[LDA] chalcopyrite zinc tin phosphide: theoretical minimum direct band gap = 0.860 eV; vs measured: band gap 1.6 eV (chalcopyrite, direct, approximate value)
[revPBE] Heusler MnCo2Ge: net spin moment = 1.25 Bohr magnetons per atom; vs measured: saturation moment per atom 1.267 μB (5 K, SQUID magnetometry)